Computed values

Task: estimate the vdW-DF-C09 result for hexagonal close-packed rhenium.
Answer: near-Fermi-level density of states (DOS, window half-width ≈ 0.2 eV) 0.845 states/eV per atom, average Fermi velocity 5.628 10⁵ m/s, intraband plasma frequency ω_p (isotropic average) 7.858 eV, intraband plasma energy for polarisation parallel to the basal plane 7.235 eV, c-axis Drude plasma frequency 8.976 eV and product of resistivity and electron mean free path, averaged over directions 5.734 10⁻¹⁶ Ω m²

Task: estimate the PET-OMAD-S (machine-learned potential) result for Ga5P2As3 [R3m].
Answer: volume 22 Å³/atom

Q: What does LDA give for indium pyrosilicate (In2Si2O7) [C2/m, #12] (-1.5% (100) biaxial strain)?
A: The lattice parameter along the a axis is 6.641 Å, the lattice parameter b is 8.431 Å, the c lattice constant is 4.634 Å, the calculated density is 5.203 g/cm³, the average nearest-neighbour interatomic distance is 1.711 Å and the smallest first-neighbour distance of indium is 2.089 Å.
In the lab, In2Si2O7 (C2/m) shows a = 6.626, b = 8.604, c = 4.707 Å (single crystal, 300 K, single-crystal X-ray diffraction, on the paper's own axes). In the lab, unstrained In2Si2O7 (C2/m) shows a density of 5112 kg/m³.

Task: estimate the PBEsol result for ScInAlN3 [P21] (remark: doubtful: it includes the strain energy of another functional's geometry).
Answer: configurational energy (Cc ordering taken as zero) 0.163 meV/atom

Q: What does PBEsol give for CaCdZnO3 [P3m1] (-4.5% biaxial strain in the (0001) plane, other dimensions held)?
A: The average nearest-neighbour interatomic distance is 2.025 Å, the smallest first-neighbour distance of calcium is 2.103 Å and the maximum distance from Ca to its first-shell neighbors is 2.183 Å.

Q: What does PBE give for Al4GaP4Sb [Cm, #8] (-4.5% (001) biaxial strain)?
A: The maximum distance from Al to its first-shell neighbors is 2.621 Å and the ε_zz (z normal to the (001) plane) is 3.939 %.

Q: What does MACE-MPA-0 (machine-learned potential) give for EuZn2CSe [P3m1, #156]?
A: The incompressibility is 76 GPa.

Task: estimate the PBE result for lanthanum scandium oxide (LaScO3) [P3m1, #156] (at 8 gigapascals).
Answer: electron effective mass 1.08 mₑ

Q: What does PBE give for Ba2ZrTe4 [I4/mmm, #139] (remark: doubtful)?
A: The near-Fermi-level density of states (DOS, window half-width ≈ 0.2 eV) is 0.112 states/eV per atom.

Q: What does PBE give for Ca2PtZn [Amm2, #38] (uniaxial strain ∥ [010]: +1.6%)?
A: The volume is 25 Å³/atom.

Task: estimate the MEAM (force field) result for hcp Cu [P63/mmc].
Answer: min. optical phonon freq. at Γ (imag. as negative) 110.1 cm-1

Task: estimate the MACE-MPA-0+D3(BJ) (machine-learned potential) result for chalcopyrite AISe.
Answer: volume 28 Å³/atom
As measured, AgInSe2 (I-42d) has a volume of 27.27 Å³/atom (diffraction).

Task: estimate the SevenNet-l3i5 (machine-learned potential) result for HfZr2Ti2N5 [R-3m] (-1.6% biaxial strain in the (0001) plane).
Answer: E_strain 7.076 meV/atom and mean biaxial stress (tension positive) -6.423 GPa

Q: What does PBEsol give for MoWN2 [P-6m2, #187] (+2.4% (10-10) biaxial strain)?
A: The c lattice constant is 11.69 Å, the calculated density is 12.34 g/cm³, the average nearest-neighbour interatomic distance is 2.162 Å, the smallest first-neighbour distance of tungsten is 2.142 Å, the maximum distance from W to its first-shell neighbors is 2.221 Å and the ε_zz (z normal to the (10-10) plane) is -1.498 %.

Task: estimate the PBE0@PBE result for In2GaAlN4 [I-4, #82] (-1.5% (001) biaxial strain).
Answer: calculated band gap 2.7 eV

Q: What does r2SCAN+D4 give for AgBiPI [R3m, #160] (remark: without LO-TO splitting)?
A: The highest optical phonon frequency at Γ is 260 cm-1.

Task: estimate the PBEsol result for a two-dimensional structure of ZrSSe (remark: doubtful).
Answer: E_vac − E_VBM 5.7 eV

Task: estimate the PET-MAD-S 1.6 (machine-learned potential) result for rock-salt silver monochloride.
Answer: volume 21 Å³/atom
In the lab, it shows a volume of 21.33 Å³/atom (diffraction).

Q: What does PBEsol give for 4H-zinc monosulfide [P63mc, #186] (initial structure: P63mc)?
A: The calculated density is 4.204 g/cm³, the average nearest-neighbour interatomic distance is 2.320 Å, the lattice parameter along the a axis is 3.787 Å, the c lattice constant is 12.40 Å and the shortest distance between zinc and a neighbouring atom is 2.319 Å.
Measurements on it find a = 3.82, c = 12.48 Å (4H). Measurements on ZnS (α, P63mc) find a density of 3.98 g/cm³ (300 K).

Q: What does PBE give for MgAg2Cd [Fm-3m, #225]?
A: The volume is 19 Å³/atom.
Experiment gives it a volume of 18.29 Å³/atom (diffraction).

Task: estimate the PET-OMat-S (machine-learned potential) result for Ta5Ge3 [I4/mcm, #140] ((001)-plane biaxial strain: +1.5%, cell clamped out of plane).
Answer: E_strain 10.58 meV/atom and mean biaxial stress (tension positive) 6.474 GPa

Task: estimate the LAK result for Sr2Tl2NP [Pmmm, #47].
Answer: near-Fermi-level density of states (DOS, window half-width ≈ 0.2 eV) 0.436 states/eV per atom

Q: What does PBEsol give for Au2Ag3In5Ga2 [Cm, #8]?
A: The E_f is 0.0 eV/atom.

Q: What does PBEsol give for InGaAl2N4 [P3m1]?
A: The lattice parameter along the a axis is 3.226 Å, the c lattice constant is 10.55 Å, the calculated density is 5.144 g/cm³ and the average nearest-neighbour interatomic distance is 1.932 Å.

Task: estimate the r2SCAN result for V2Ga4O9 [Pbam, #55].
Answer: magnetic moment 0.3 μ_B/atom

Task: estimate the PBE result for B2 NiAl [Pm-3m] (-0.8% uniaxial strain along [001]).
Answer: calculated density 5.885 g/cm³, average nearest-neighbour interatomic distance 2.504 Å, smallest first-neighbour distance of nickel 2.504 Å, maximum distance from Ni to its first-shell neighbors 2.504 Å and mean transverse normal strain 0.335 %
As measured, unstrained NiAl (B2, Pm-3m) has a density of 5.9 g/cm³.

Q: What does rev-vdW-DF2 give for HfSSe [P3m1] (-2.4% biaxial strain in the (0001) plane)?
A: The E_strain is 13.80 meV/atom and the mean biaxial stress (tension positive) is -4.072 GPa.

Task: estimate the PBE result for Nb4N5 [I4/m, #87] ((100)-plane biaxial strain: -4.5%, cell clamped out of plane).
Answer: near-Fermi-level density of states (DOS, window half-width ≈ 0.2 eV) 0.199 states/eV per atom, E_strain 121.4 meV/atom and mean biaxial stress (tension positive) -42.52 GPa

Task: estimate the rev-vdW-DF2 result for BiSbSe2Te [P2/m].
Answer: electron effective mass 0.11 mₑ

Task: estimate the WC result for CsLiClBr [R3m, #160] (at 1 gigapascals).
Answer: electron effective mass 0.41 mₑ

Task: estimate the PBEsol result for a sheet of WTiSe4.
Answer: workfunction 5.5 eV

Q: What does MACE-MPA-0 (machine-learned potential) give for MnFe5Se6 [P-3m1, #164]?
A: The min. optical phonon freq. at Γ (imag. as negative) is 47.03 cm-1.